1. dirhodium phosphide (space group Fm-3m): DFT (PBEsol) density 9.531 g cm⁻³, average nearest-neighbour interatomic distance 2.375 Å, lattice constant a 5.485 Å, mean Rh-site bond distance (CN = 4) 2.375 Å; vs measured: density 9.13 g/cm³ (cubic), a = 5.516 Å
2. TaMoC2 (space group P-3m1): DFT (PBEsol) C13 252.1 GPa, C33 680.4 GPa, C44 235.1 GPa, unscreened plasma energy averaged over polarisation directions 4.958 eV, ab-plane unscreened plasma frequency 5.048 eV, ħω_p,c 4.771 eV
3. rutile-type iridium(IV) oxide, (001) biaxial strain, ε = +1.2%: DFT (PBEsol) room-temperature resistivity 8.6 μΩ-cm; vs measured: unstrained IrO2 (P42/mnm): resistivity 30 μΩ cm (295 K)
4. B1 caesium iodide: PBEsol0 theoretical energy gap 5.60 eV; vs measured: CsI (CsCl type, Pm-3m): band gap 6.1 eV
5. RuSe2 (space group Pa-3): SCAN theoretical energy gap 0.68 eV; vs measured: optical gap 1.0 eV (298 K)
6. B2AsSb (space group R3m): HSE06@PBE theoretical energy gap 1.24 eV
7. Heusler TiNi2Sn, 4 GPa: DFT (PBEsol) lattice constant a 5.995 Å, density 8.756 g cm⁻³, average nearest-neighbour interatomic distance 2.596 Å, distance from tin to the closest atom in its first coordination shell 2.596 Å, distance from Sn to its farthest first-shell neighbor 2.596 Å, relative change in volume ΔV/V0 -2.154 %; vs measured: TiNi2Sn (L2_1, Fm-3m) at ambient pressure: a = 6.09 Å; TiNi2Sn (AlCu2Mn type, Fm-3m) at ambient pressure: density 8.35 g/cm³ (powder, X-ray density)
8. aluminium antimonide, (110) biaxial strain, ε = +3%: DFT (PBEsol) polycrystalline shear modulus in the Voigt-Reuss-Hill approximation 28.45 GPa, Hill-averaged Young's modulus 70.19 GPa, strain energy 17.60 meV/atom, mean in-plane normal stress in the tension-positive convention 3.101 GPa, polycrystalline Poisson's ratio ν (Hill average) 0.234; vs measured: unstrained AlSb (F-43m): shear modulus 33 GPa (polycrystal, 298 K), Young's modulus 83 GPa (polycrystal, 298 K); unstrained AlSb (zincblende, F-43m): Poisson's ratio 0.33
9. K (space group Im-3m): DFT (LDA) atomic volume 62.5 Å3/atom; vs measured: volume 72.23 Å³/atom (78 K, diffraction)
10. AlBNP (space group P3m1): hybrid DFT (HSE06) theoretical energy gap 2.03 eV
11. Ti2Cd (space group I4/mmm), (001) biaxial strain, ε = +1.6%: DFT (PBEsol) theoretical energy gap 0.00 eV
12. hexagonal diamond Si (space group P63/mmc), +0.5% uniaxial strain along [11-20]: DFT (PBEsol) polycrystalline shear modulus in the Voigt-Reuss-Hill approximation 60.58 GPa, Hill-averaged Young's modulus 149.2 GPa, strain energy 0.256 meV/atom, uniaxial stress σ (positive in tension) 0.823 GPa, polycrystalline Poisson's ratio ν (Hill average) 0.232; vs measured: Si (Fd-3m): shear modulus 66.6 GPa (isotropic aggregate from single-crystal elastic data); unstrained Si (diamond, Fd-3m): Young's modulus 160 GPa; unstrained Si (phase not stated): Poisson's ratio 0.22 (single crystal, listed for {111} silicon)
13. VZn3 (space group Pm-3m), 4 GPa: DFT (PBEsol) C44 108.3 GPa, polycrystalline Poisson's ratio ν (Hill average) 0.274, longitudinal acoustic velocity (polycrystalline average) 5.770 km s⁻¹, isotropic aggregate VS 3.220 km s⁻¹, elastic Debye temperature θD 454.2 K
14. D022 titanium trialuminide (space group I4/mmm): revPBE (remark: doubtful: it includes the strain energy of another functional's geometry) E_f -0.40 eV atom⁻¹; vs measured: formation enthalpy -34 kcal/mol
15. Al4Sb3P (space group P-43m): DFT (PBE) polycrystalline shear modulus in the Voigt-Reuss-Hill approximation 32.24 GPa, Hill-averaged Young's modulus 81.08 GPa, maximum zone-centre phonon frequency ω_max of the modelled cell 350.5 1/cm, formation energy referenced to the F-43m phases of AlSb and AlP 51.22 meV/atom, polycrystalline Poisson's ratio ν (Hill average) 0.258, estimated Vickers hardness (empirical correlation) 4.868 GPa
16. antiperovskite potassium auride oxide: r²SCAN+rVV10 theoretical energy gap 0.64 eV
17. YMg2B6 (space group R-3m): DFT (PBEsol) density 3.593 g cm⁻³, average nearest-neighbour interatomic distance 2.059 Å, lattice constant a 5.424 Å, c lattice constant 11.01 Å, average distance d_avg from Y to the 12 nearest atoms 2.579 Å, average distance d_avg from Mg to the 12 nearest atoms 2.575 Å
18. MgGeO2 (space group R-3m): DFT (PBEsol) wavenumber of the lowest-lying optical phonon at the Brillouin zone centre (negative if imaginary) -96.30 1/cm, average high-frequency dielectric constant 6.556, long-wavelength index of refraction (isotropic average) 2.561
19. TiMoCo6 (space group P-6m2): DFT (PBEsol) (remark: without LO-TO splitting) highest-frequency Γ mode without LO–TO splitting 316 1/cm
20. rock-salt MgS (space group Fm-3m), at 10 GPa: DFT (PBE) theoretical energy gap 2.83 eV
21. RbKTe (space group F-43m): DFT (LDA) atomic volume 45.1 Å3/atom
22. CuCd (space group P4/mmm): DFT (PBEsol) atomic volume 15.4 Å3/atom
23. antifluorite disodium telluride, 1.5 GPa: DFT (PBEsol) lattice constant a 7.085 Å, density 3.242 g cm⁻³, average nearest-neighbour interatomic distance 3.068 Å, distance from sodium to the closest atom in its first coordination shell 3.068 Å, distance from Na to its farthest first-shell neighbor 3.068 Å, relative change in volume ΔV/V0 -6.186 %; vs measured: Na2Te (CaF2 type, Fm-3m) at ambient pressure: a = 7.32 Å; Na2Te (Fm-3m) at ambient pressure: density 2.9 g/cm³
24. L12 ZrIr3 (space group Pm-3m): DFT (LDA) theoretical energy gap 0.00 eV